DFT results

Formula; Symmetry; Case; Functional; Atomic volume [A^3/atom]; experimental value
SrHfCu10; P6/mmm; -1.5% biaxial strain in the (10-10) plane; SevenNet-l3i5 (machine-learned potential); 15; -
layered perovskite Sr2MoO4; I4/mmm; -2.4% uniaxial strain along [100]; PBEsol; 14; -
Mg5ZnS6; P4/mmm; -; MACE-MPA-0 (machine-learned potential); 18; -
HfVAlC; P3m1; P3m1 order with 50% unlike pairs; PBE; 14; -
Ge3SiO8; C2; +2% biaxial strain in the (001) plane; r2SCAN; 15; -
WPtS4; P-6m2; -; PBE+D3(BJ); 18; -
fcc palladium; -; -; LDA; 14; volume 14.75 Å³/atom (diffraction)
PbAl2TiO6; R32; at 6 GPa; r²SCAN+rVV10; 10; -
Co2RuNi; Cmmm; -; PBE; 12; -
In2AlGaO6; Cm; -3% biaxial strain in the (100) plane; PBEsol; 12; -
La5LuO9; R3; -; MACE-MPA-0 (machine-learned potential); 16; -
CrB-type CuZr; -; +2% uniaxial strain along [001]; PBEsol; 17; -
β-cristobalite silicon dioxide; Fd-3m; +2.4% uniaxial strain along [111]; PET-OMAD-S+D3(BJ) (machine-learned potential); 17; unstrained SiO2 (Fd-3m): volume 15.04 Å³/atom (diffraction)
BaSrSn2S6; P-6m2; -; PBEsol; 25; -
Y2ScAsN4; Pmm2; at 2 GPa; PBE; 15; -
NaNbO3; R3c; -; PBEsol; 12; volume 11.93 Å³/atom (84 K, diffraction)
CaMg2Bi2; P-3m1; -; PET-OMAD-S (machine-learned potential); 29; volume 29.57 Å³/atom (173 K, diffraction)
Al6PAs2Sb3; P3m1; -; r2SCAN; 26; -
TiMoC2; R-3m; -1.2% uniaxial strain along [0001]; PBE; 10; -
LiAlSn2O6; Pmm2; -; PBE; 13; -
wurtzite cuprous chloride; -; -; GFN1-xTB (tight binding); 21; volume 21.25 Å³/atom (diffraction)
CdSnO2; P21/m; -; r2SCAN; 17; -
Ru3Ge; Pm-3m; -; PET-OMat-S (machine-learned potential); 14; -
6H-zinc(II) sulfide; -; -; r²SCAN+D3(BJ); 19; ZnS (10-layer polytype, P63mc): volume 19.76 Å³/atom (diffraction)
pyrochlore gadolinium stannate; -; -; PET-OMat-S (machine-learned potential); 13; -
anatase-type zirconium oxide; -; -; LDA; 14; ZrO2 (P21/c): volume 11.72 Å³/atom (diffraction)
TiTaMoSi6; P2; -; LDA; 14; -
GeSi2O6; C222; +0.5% biaxial strain in the (001) plane; PET-OMat-S (machine-learned potential); 15; -
IrCoNiSi6; I4mm; -; PBE; 14; -
HfZr; Pm-3m; at 3 GPa; PBEsol; 21; -
sudburyite (palladium antimonide); -; +1.5% biaxial strain in the (10-10) plane; revTPSS; 20; unstrained PdSb (P63/mmc): volume 20.10 Å³/atom (diffraction)
AlTaS4; Cmmm; -2% uniaxial strain along [100]; PBEsol; 19; -